## TaWNbRu in F-43m
LDA results
electronic density of states near the Fermi level (within about 0.2 eV): 0.574 states/eV per atom
Hill-averaged shear modulus GH: 123.3 GPa
Young's modulus E in the Hill approximation: 321.9 GPa
C11: 481.9 GPa
C12: 171.9 GPa
C44: 105.8 GPa

## CuSnY in No. 186, using the YAuSn cell parameters
HISS+SOC results
electronic density of states near the Fermi level (within about 0.2 eV): 0.103 states/eV per atom

## Sn5SSe2Te2 in R3m, on the lattice of Ge5SSe2Te2
LAK results
electronic density of states near the Fermi level (within about 0.2 eV): 0.133 states/eV per atom

## Mo₃NbTaW in No. 6, using the TaNbWRu₃ cell parameters
r²SCAN results
electronic density of states near the Fermi level (within about 0.2 eV): 0.472 states/eV per atom
direction-averaged Drude plasma frequency: 7.762 eV
orientationally averaged ρλ figure of merit: 7.605 10⁻¹⁶ Ω m²

## NbPt₆Ti in No. 123, using the TiNbRu₆ cell parameters
HSE06 results
electronic density of states near the Fermi level (within about 0.2 eV): 0.588 states/eV per atom

## In₂NSb in No. 160
HSE06 results
remark: doubtful
electronic density of states near the Fermi level (within about 0.2 eV): 0.213 states/eV per atom
avg. Fermi velocity vF: 5.319 10⁵ m/s

## α-Sn, ε_biax = -1% in the (110) plane
HSE06 results
electronic density of states near the Fermi level (within about 0.2 eV): 0.010 states/eV per atom
E_strained − E_unstrained: 2.078 meV per atom
average in-plane stress (σxx + σyy)/2 (tensile > 0): -0.964 GPa

## FeMn₅ in No. 189
r²SCAN results
electronic density of states near the Fermi level (within about 0.2 eV): 1.193 states/eV per atom

## S₂Te₂WZr in No. 156
LDA results
electronic density of states near the Fermi level (within about 0.2 eV): 0.534 states/eV per atom

## CoSiTa₄ in No. 97, uniaxially strained by +0.8% along [110]
PBEsol results
electronic density of states near the Fermi level (within about 0.2 eV): 0.899 states/eV per atom
E_strained − E_unstrained: 0.979 meV per atom
uniaxial stress σ (positive in tension): 2.413 GPa

## AgHfPt₂ in No. 139
HSE06 results
electronic density of states near the Fermi level (within about 0.2 eV): 0.274 states/eV per atom
avg. Fermi velocity vF: 7.478 10⁵ m/s
Hill-averaged shear modulus GH: 87.51 GPa
Young's modulus E in the Hill approximation: 229.4 GPa
C11: 266.9 GPa
C12: 156.2 GPa

## SrYAl4 in F-43m, -1% biaxial strain in the (110) plane
HSE06 results
electronic density of states near the Fermi level (within about 0.2 eV): 0.462 states/eV per atom
E_strained − E_unstrained: 2.134 meV per atom
average in-plane stress (σxx + σyy)/2 (tensile > 0): -1.574 GPa

## MoP in No. 187, ε_biax = -3% in the (112̄0) plane
HSE03 results
electronic density of states near the Fermi level (within about 0.2 eV): 0.329 states/eV per atom
avg. Fermi velocity vF: 7.104 10⁵ m/s
E_strained − E_unstrained: 43.40 meV per atom
average in-plane stress (σxx + σyy)/2 (tensile > 0): -16.53 GPa

## AuCa₂In in No. 123
PBEsol results
electronic density of states near the Fermi level (within about 0.2 eV): 0.583 states/eV per atom

## AsCaSc in No. 129
LDA results
electronic density of states near the Fermi level (within about 0.2 eV): 1.054 states/eV per atom

## Cu₄Ti₃ in No. 139, ε_biax = -2% in the (001) plane
r²SCAN results
electronic density of states near the Fermi level (within about 0.2 eV): 0.413 states/eV per atom
spin polarisation near the Fermi level: -1.10 %
highest spin magnetic moment among all atomic sites: 0.421 μ_B
E_strained − E_unstrained: 7.202 meV per atom
average in-plane stress (σxx + σyy)/2 (tensile > 0): -4.092 GPa
experiment: unstrained Cu4Ti3 (I4/mmm): ordered moment 0.17 μB (single crystal, for Ti, 5 K, single-crystal neutron diffraction)

## AsNiY in No. 194
LDA results
electronic density of states near the Fermi level (within about 0.2 eV): 0.426 states/eV per atom

## ZrTiPd in P4/nmm
HSE03 results
electronic density of states near the Fermi level (within about 0.2 eV): 0.664 states/eV per atom

## ZrCu5 in P6/mmm
r²SCAN results
electronic density of states near the Fermi level (within about 0.2 eV): 0.823 states/eV per atom
direction-averaged Drude plasma frequency: 4.601 eV
ab-plane unscreened plasma frequency: 4.246 eV
intraband plasma frequency ωp (E ∥ c): 5.239 eV
orientationally averaged ρλ figure of merit: 8.639 10⁻¹⁶ Ω m²
basal-plane ρλ: 9.761 10⁻¹⁶ Ω m²

## B2 CoGa in Pm-3m, +3% biaxial strain in the (111) plane
LDA results
electronic density of states near the Fermi level (within about 0.2 eV): 0.726 states/eV per atom
avg. Fermi velocity vF: 2.660 10⁵ m/s
E_strained − E_unstrained: 25.39 meV per atom
average in-plane stress (σxx + σyy)/2 (tensile > 0): 11.77 GPa

## Ag₃CaMg₂ in No. 123
PBEsol results
electronic density of states near the Fermi level (within about 0.2 eV): 0.388 states/eV per atom
C11: 56.12 GPa
C12: 62.61 GPa
C13: 51.94 GPa
C33: 88.43 GPa
C44: 33.08 GPa

## AlNb₂W₃ in No. 166
WC results
electronic density of states near the Fermi level (within about 0.2 eV): 0.528 states/eV per atom

## GeInSb in No. 166
PBEsol results
electronic density of states near the Fermi level (within about 0.2 eV): 0.190 states/eV per atom
Hill-averaged shear modulus GH: 18.75 GPa
Young's modulus E in the Hill approximation: 49.44 GPa
C11: 64.98 GPa
C12: 36.00 GPa
C13: 26.63 GPa

## ordered Ti₀.₂Zr₀.₈ in No. 166
PBEsol results
electronic density of states near the Fermi level (within about 0.2 eV): 1.855 states/eV per atom
C11: 121.5 GPa
C12: 87.35 GPa
C13: 77.82 GPa
C33: 131.9 GPa
C44: 6.54 GPa

## Fe₂Pt in No. 225
r2SCAN+SOC results
electronic density of states near the Fermi level (within about 0.2 eV): 0.780 states/eV per atom
highest spin magnetic moment among all atomic sites: 3.328 μ_B
maximum on-site orbital magnetic moment (absolute value): 0.104 μ_B

## Ru4RhPt in P-6m2
HSE06 results
electronic density of states near the Fermi level (within about 0.2 eV): 0.841 states/eV per atom

## LaCu2AsP in I4mm
rev-vdW-DF2 results
electronic density of states near the Fermi level (within about 0.2 eV): 0.341 states/eV per atom

## F₆HfNb in No. 225
TPSS results
remark: doubtful: a missing or small moment may come from starting with too little spin, or none
electronic density of states near the Fermi level (within about 0.2 eV): 1.314 states/eV per atom

## HfTiNbCu in P4mm
r²SCAN results
electronic density of states near the Fermi level (within about 0.2 eV): 1.147 states/eV per atom
avg. Fermi velocity vF: 3.405 10⁵ m/s
direction-averaged Drude plasma frequency: 5.091 eV
ab-plane unscreened plasma frequency: 5.496 eV
intraband plasma frequency ωp (E ∥ c): 4.165 eV
orientationally averaged ρλ figure of merit: 7.764 10⁻¹⁶ Ω m²

## AgCoNi₂ in No. 166
PBEsol+SOC results
electronic density of states near the Fermi level (within about 0.2 eV): 1.240 states/eV per atom
highest spin magnetic moment among all atomic sites: 1.755 μ_B
maximum on-site orbital magnetic moment (absolute value): 0.101 μ_B

## Ta2NiIrPt2Zn2 in C222
r²SCAN results
electronic density of states near the Fermi level (within about 0.2 eV): 0.591 states/eV per atom

## BaGe₂Ir₂La in No. 99
BEEF-vdW results
electronic density of states near the Fermi level (within about 0.2 eV): 0.587 states/eV per atom